{"formula": "LaPd₂Ge₂", "sg": "I4/mmm, no. 139", "case": "element: Ge", "xc": "PBEsol, harmonic", "softest optical mode frequency at q = 0 in GGA-PBEsol (negative if unstable) [1/cm]": 50, "highest zone-centre vibrational frequency in PBEsol neglecting LO–TO splitting [1/cm]": 229, "min ω_ph(q) over cell-doubling q (PBEsol, < 0 if imaginary) [1/cm]": 21, "most negative phonon frequency (PBEsol, 0 if no imaginary modes) [1/cm]": 0, "highest phonon frequency calculated with PBEsol [1/cm]": 234, "PBEsol mean phonon frequency ⟨ω⟩ [1/cm]": 130}
{"formula": "GaBAs₂", "sg": "I-42d, no. 122", "xc": "harmonic phonons (PBEsol, with r2SCAN's Born charges)", "softest optical mode frequency at q = 0 in GGA-PBEsol (negative if unstable) [1/cm]": 101, "highest zone-centre vibrational frequency in PBEsol neglecting LO–TO splitting [1/cm]": 607, "min ω_ph(q) over cell-doubling q (PBEsol, < 0 if imaginary) [1/cm]": 83, "most negative phonon frequency (PBEsol, 0 if no imaginary modes) [1/cm]": 0, "highest lattice vibrational frequency ν_max at the PBEsol level [1/cm]": 612, "PBEsol mean phonon frequency ⟨ω⟩ [1/cm]": 288}
{"formula": "CsBi2ClF6", "sg": "Imm2", "xc": "PBEsol, harmonic", "softest optical mode frequency at q = 0 in GGA-PBEsol (negative if unstable) [1/cm]": 20, "highest zone-centre vibrational frequency in PBEsol neglecting LO–TO splitting [1/cm]": 452, "min ω_ph(q) over cell-doubling q (PBEsol, < 0 if imaginary) [1/cm]": -14, "most negative phonon frequency (PBEsol, 0 if no imaginary modes) [1/cm]": -14, "highest phonon frequency calculated with PBEsol [1/cm]": 492}
{"formula": "rock-salt ytterbium(II) oxide", "xc": "PBEsol, harmonic", "softest optical mode frequency at q = 0 in GGA-PBEsol (negative if unstable) [1/cm]": 300, "highest zone-centre vibrational frequency in PBEsol neglecting LO–TO splitting [1/cm]": 300, "min ω_ph(q) over cell-doubling q (PBEsol, < 0 if imaginary) [1/cm]": 98, "most negative phonon frequency (PBEsol, 0 if no imaginary modes) [1/cm]": 0, "highest phonon frequency calculated with PBEsol [1/cm]": 412, "PBEsol mean phonon frequency ⟨ω⟩ [1/cm]": 237}
{"formula": "LuAuSi", "sg": "P-6m2", "case": "element: Au", "xc": "PBEsol, harmonic", "softest optical mode frequency at q = 0 in GGA-PBEsol (negative if unstable) [1/cm]": 91, "highest zone-centre vibrational frequency in PBEsol neglecting LO–TO splitting [1/cm]": 313, "min ω_ph(q) over cell-doubling q (PBEsol, < 0 if imaginary) [1/cm]": 43, "most negative phonon frequency (PBEsol, 0 if no imaginary modes) [1/cm]": 0, "highest phonon frequency calculated with PBEsol [1/cm]": 361, "PBEsol mean phonon frequency ⟨ω⟩ [1/cm]": 158}
{"formula": "ErMgGa3", "sg": "Imma", "xc": "PBEsol, harmonic", "softest optical mode frequency at q = 0 in GGA-PBEsol (negative if unstable) [1/cm]": 69, "highest zone-centre vibrational frequency in PBEsol neglecting LO–TO splitting [1/cm]": 253, "min ω_ph(q) over cell-doubling q (PBEsol, < 0 if imaginary) [1/cm]": 46, "most negative phonon frequency (PBEsol, 0 if no imaginary modes) [1/cm]": 0, "highest phonon frequency calculated with PBEsol [1/cm]": 256, "PBEsol mean phonon frequency ⟨ω⟩ [1/cm]": 145}
{"formula": "Cs2LiScCl6", "sg": "Fm-3m", "xc": "PBEsol, harmonic", "softest optical mode frequency at q = 0 in GGA-PBEsol (negative if unstable) [1/cm]": 54, "highest zone-centre vibrational frequency in PBEsol neglecting LO–TO splitting [1/cm]": 300, "min ω_ph(q) over cell-doubling q (PBEsol, < 0 if imaginary) [1/cm]": 39, "most negative phonon frequency (PBEsol, 0 if no imaginary modes) [1/cm]": 0, "highest phonon frequency calculated with PBEsol [1/cm]": 338, "PBEsol mean phonon frequency ⟨ω⟩ [1/cm]": 138}
{"formula": "ZrZnIn₂", "sg": "P4/mmm, no. 123", "case": "element: Zr", "xc": "PBEsol, harmonic", "softest optical mode frequency at q = 0 in GGA-PBEsol (negative if unstable) [1/cm]": 109, "highest zone-centre vibrational frequency in PBEsol neglecting LO–TO splitting [1/cm]": 210, "min ω_ph(q) over cell-doubling q (PBEsol, < 0 if imaginary) [1/cm]": 34, "most negative phonon frequency (PBEsol, 0 if no imaginary modes) [1/cm]": 0, "highest phonon frequency calculated with PBEsol [1/cm]": 234, "PBEsol mean phonon frequency ⟨ω⟩ [1/cm]": 129}
{"formula": "NiSi₂P₃", "sg": "Imm2, no. 44", "xc": "PBEsol, harmonic", "softest optical mode frequency at q = 0 in GGA-PBEsol (negative if unstable) [1/cm]": 131, "highest zone-centre vibrational frequency in PBEsol neglecting LO–TO splitting [1/cm]": 506, "min ω_ph(q) over cell-doubling q (PBEsol, < 0 if imaginary) [1/cm]": 72, "most negative phonon frequency (PBEsol, 0 if no imaginary modes) [1/cm]": 0, "highest phonon frequency calculated with PBEsol [1/cm]": 506, "PBEsol mean phonon frequency ⟨ω⟩ [1/cm]": 305}
{"formula": "SnO₂ (stannic oxide)", "sg": "C2/m, no. 12", "xc": "PBEsol, harmonic", "softest optical mode frequency at q = 0 in GGA-PBEsol (negative if unstable) [1/cm]": 101, "highest zone-centre vibrational frequency in PBEsol neglecting LO–TO splitting [1/cm]": 730, "min ω_ph(q) over cell-doubling q (PBEsol, < 0 if imaginary) [1/cm]": 36, "most negative phonon frequency (PBEsol, 0 if no imaginary modes) [1/cm]": 0, "highest phonon frequency calculated with PBEsol [1/cm]": 730, "PBEsol mean phonon frequency ⟨ω⟩ [1/cm]": 367, "experiment": "SnO2 (P42/mnm): highest zone-centre phonon = 781 cm⁻¹ (Raman)"}
{"formula": "Ta₂ReTc", "sg": "Fm-3m, no. 225", "xc": "PBEsol, harmonic", "softest optical mode frequency at q = 0 in GGA-PBEsol (negative if unstable) [1/cm]": 170, "highest zone-centre vibrational frequency in PBEsol neglecting LO–TO splitting [1/cm]": 225, "min ω_ph(q) over cell-doubling q (PBEsol, < 0 if imaginary) [1/cm]": 113, "most negative phonon frequency (PBEsol, 0 if no imaginary modes) [1/cm]": 0, "highest phonon frequency calculated with PBEsol [1/cm]": 240, "PBEsol mean phonon frequency ⟨ω⟩ [1/cm]": 170}
{"formula": "K₃Nb(O₂)₄ (potassium tetraperoxoniobate(V))", "sg": "I-42m, no. 121", "xc": "PBEsol, harmonic", "softest optical mode frequency at q = 0 in GGA-PBEsol (negative if unstable) [1/cm]": 27, "highest zone-centre vibrational frequency in PBEsol neglecting LO–TO splitting [1/cm]": 910, "min ω_ph(q) over cell-doubling q (PBEsol, < 0 if imaginary) [1/cm]": -24, "most negative phonon frequency (PBEsol, 0 if no imaginary modes) [1/cm]": -24, "highest phonon frequency calculated with PBEsol [1/cm]": 910, "experiment": "highest zone-centre phonon = 840 cm⁻¹ (powder, room-temperature Raman)"}
{"formula": "KRh₂B₂", "sg": "I4/mmm, no. 139", "case": "element: K", "xc": "PBEsol, harmonic", "softest optical mode frequency at q = 0 in GGA-PBEsol (negative if unstable) [1/cm]": 78, "highest zone-centre vibrational frequency in PBEsol neglecting LO–TO splitting [1/cm]": 562, "min ω_ph(q) over cell-doubling q (PBEsol, < 0 if imaginary) [1/cm]": 30, "most negative phonon frequency (PBEsol, 0 if no imaginary modes) [1/cm]": 0, "highest phonon frequency calculated with PBEsol [1/cm]": 714, "PBEsol mean phonon frequency ⟨ω⟩ [1/cm]": 302}
{"formula": "ZrRuSn", "sg": "P-62m", "case": "element: Sn", "xc": "PBEsol, harmonic", "softest optical mode frequency at q = 0 in GGA-PBEsol (negative if unstable) [1/cm]": 89, "highest zone-centre vibrational frequency in PBEsol neglecting LO–TO splitting [1/cm]": 226, "min ω_ph(q) over cell-doubling q (PBEsol, < 0 if imaginary) [1/cm]": 43, "most negative phonon frequency (PBEsol, 0 if no imaginary modes) [1/cm]": 0, "highest phonon frequency calculated with PBEsol [1/cm]": 246, "PBEsol mean phonon frequency ⟨ω⟩ [1/cm]": 152}
{"formula": "LiN", "sg": "P4/mbm", "xc": "PBEsol, harmonic", "softest optical mode frequency at q = 0 in GGA-PBEsol (negative if unstable) [1/cm]": 109, "highest zone-centre vibrational frequency in PBEsol neglecting LO–TO splitting [1/cm]": 1550, "min ω_ph(q) over cell-doubling q (PBEsol, < 0 if imaginary) [1/cm]": 45, "most negative phonon frequency (PBEsol, 0 if no imaginary modes) [1/cm]": 0, "highest phonon frequency calculated with PBEsol [1/cm]": 1550, "PBEsol mean phonon frequency ⟨ω⟩ [1/cm]": 453}
{"formula": "NbO2", "sg": "I41/amd", "xc": "PBEsol, harmonic", "softest optical mode frequency at q = 0 in GGA-PBEsol (negative if unstable) [1/cm]": 177, "highest zone-centre vibrational frequency in PBEsol neglecting LO–TO splitting [1/cm]": 550, "min ω_ph(q) over cell-doubling q (PBEsol, < 0 if imaginary) [1/cm]": -126, "most negative phonon frequency (PBEsol, 0 if no imaginary modes) [1/cm]": -126, "highest phonon frequency calculated with PBEsol [1/cm]": 701}